DFT results

compound, symmetry, observed, functional, remark, theoretical band gap E_g [eV]
GaIn2AgBa, "I4mm, #107", -, r²SCAN, -, 0.00
AuPtPdZr, "I-4m2, #119", -, r²SCAN, -, 0.00
MoO(PO4), Pnma, -, HSE, -, 2.26
C26H26Br2CuN6O2S2, "P-1, #2", -, HSE, -, 2.59
SmSF, "P4/nmm, #129", band gap = 2.53 eV (optical absorption edge), HSE, 4f levels left out, 2.14
Y2V4Si3C3, C2/c, -, r²SCAN, -, 0.00
CuHf4P, "P4/mcc, #124", -, r²SCAN, -, 0.00
PaScS3, "Cmcm, #63", -, HSE, -, 0.20
PdBaP2O7, "Pnma, #62", -, r²SCAN, -, 1.11
Rb5Cs2O2Cl3, "I4/mmm, #139", -, HSE, -, 1.99
In2AgAsTe2, "I-4m2, #119", -, HSE, -, 0.52
Ni6CuS8, "R-3, #148", -, HSE, -, 0.00
Ir2Sr2O7, "Fd-3m, #227", -, r²SCAN, -, 0.00
CuY3SiS7, "P6_3, #173", -, HSE, -, 2.74
dinickel germanide (Ni2Ge), "P-3m1, #164", -, r²SCAN, -, 0.00
ZnHgO2, "I-42d, #122", -, HSE, -, 0.28
PtLaRa2O6, "Fm-3m, #225", -, r²SCAN, -, 0.00
C13H10NO2P, "C2, #5", -, HSE, -, 4.37
VCsP2S7, "C2, #5", -, HSE, -, 2.46
MnTa2S5, Cmcm, -, HSE, -, 0.00
ReLiRbBr6, "P-31c, #163", -, HSE, -, 2.85
Al2AuTi, "P4/mmm, #123", -, r²SCAN, -, 0.00
indium(I) tetrafluoroborate (InBF4), "Pnma, #62", -, HSE, -, 5.36
YbCN3H3, "P6_3/m, #176", -, HSE, -, 1.59
Zr3Eu5S12, "P-62m, #189", -, HSE, -, 0.00
Np2La2O7, "Fd-3m, #227", -, r²SCAN, -, 0.89
FrRbAt2, R-3m, -, HSE, -, 3.83
AgRbCsP, "Ama2, #40", -, r2SCAN+rVV10, -, 1.32
Al8Mg3Sr3, "Immm, #71", -, r²SCAN, -, 0.00
Ca2TiO9P2, "Cc, #9", -, HSE, -, 4.62
LaRbF4, "P4/mmm, #123", -, HSE, -, 8.56
WPtSrO6, "P312, #149", -, HSE, -, 3.42